DFT-PBEsol run on Sr4SnS5 (I4/m, #87) finished: volume = 26.2 Å^3/atom
TM run on indium nitride (F-43m, #216) finished: volume = 15.7 Å^3/atom; vs lab value: InN (P63mc): volume 15.39 Å³/atom (diffraction)
DFT (r2SCAN) run on Au5Co (Cmmm, #65), ferromagnetic finished: N(E) within ~0.4 eV of E_F = 0.340 states/eV per atom, spin polarisation of the electronic states near the Fermi level = -24.45 %, largest on-site spin moment = 2.032 μ_B
HSE06+D3 run on In4TeSeS2 (P1) finished: computed min. direct gap = 1.464 eV
DFT (r2SCAN) run on USbSe (P4/nmm, #129) finished: net magnetization = 0.95 μB per atom; vs lab value: saturation moment per atom 0.56 μB (5 K, spontaneous moment from easy-axis magnetisation)
hybrid DFT (HSE06) run on molybdenum tetraboride (Immm, #71) finished: computed electronic band gap = 0.00 eV
sX-LDA run on BaZrPI (R3m) finished: computed electronic band gap = 0.00 eV
PET-OMAD-S (machine-learned potential) run on PtCd8 (I4/mmm, #139) (remark: without LO-TO splitting) finished: highest Γ-point phonon frequency = 150 1/cm